Calculated properties

We ran revTPSS on a slab model of the (110) surface of zinc(II) selenide (thickness of about 8 Å, with substitution of the outermost Se by S) and found that its ionization potential is 5.9 eV.
We ran HSE06@PBE on the (11-20) surface of MgCdSe2 (R3m) (4.3 Å film) and found that its ionization potential is 6.7 eV.
When a sheet of InSe (R3m) (2 layers) is calculated with optB88-vdW, the ionization potential is 5.9 eV.
When the (010) surface of Pb3Sn2S5 (C2/m) (5.8 Å film) is calculated with PBEsol, the ionization potential is 4.3 eV.
We ran rSCAN on an Al2AsP(11-20) slab (P3m1, no. 156) (7.8 Å thin film) and found that its ionization potential is 6.0 eV.
We ran LDA on a sheet of ZrSeS2 (Pm) (2 layers) (remark: doubtful) and found that its ionization potential is 5.9 eV.
When SrF2 (Fm-3m) is measured, the ionisation energy is 10.96 eV (printed as work function, Fermi energy plus half the gap). We ran HSEsol on a cubic strontium difluoride(111) slab (Fm-3m, no. 225) (6.7 Å thin film) and found that its ionization potential is 9.3 eV.
In experiments on CsPbBr3 (Pnma), the ionisation energy is 5.8 eV (film). When an orthorhombic cesium lead tribromide(010) slab (Pnma, no. 62) (6.8 Å thin film) is calculated with PBE, the ionization potential is 5.9 eV.
We ran WC on a Zn2STe(11-20) slab (R3m, no. 160) (4.0 Å thin film) and found that its ionization potential is 5.7 eV.
We ran PBE0@PBE on the (0001) surface of α-quartz GeO2 (P3121) (7.6 Å film) and found that its ionization potential is 10.0 eV.
When a sheet of HfNBr (Pmmn) (2 layers) is calculated with HSE06@PBE, the ionization potential is 6.8 eV.
We ran PBE on the (001) surface of CdSnO3 (Pnma) (8.2 Å film) and found that its ionization potential is 6.6 eV.
When a sheet of GeS is calculated with LDA, the ionization potential is 4.6 eV.
We ran HSE06@PBE on an A-type yttrium(III) oxide(0001) slab (P-3m1, no. 164) (11.6 Å thin film) and found that its ionization potential is 7.6 eV.
When a ZnSnTe3(11-20) slab (R3m, no. 160) (8.4 Å thin film) is calculated with PBE, the ionization potential is 4.5 eV.
When a substitutional oxygen dopant (O_C) in a sheet of carbon (1 out of 32) is calculated with PBE+D3(BJ), the ionization potential is 4.0 eV.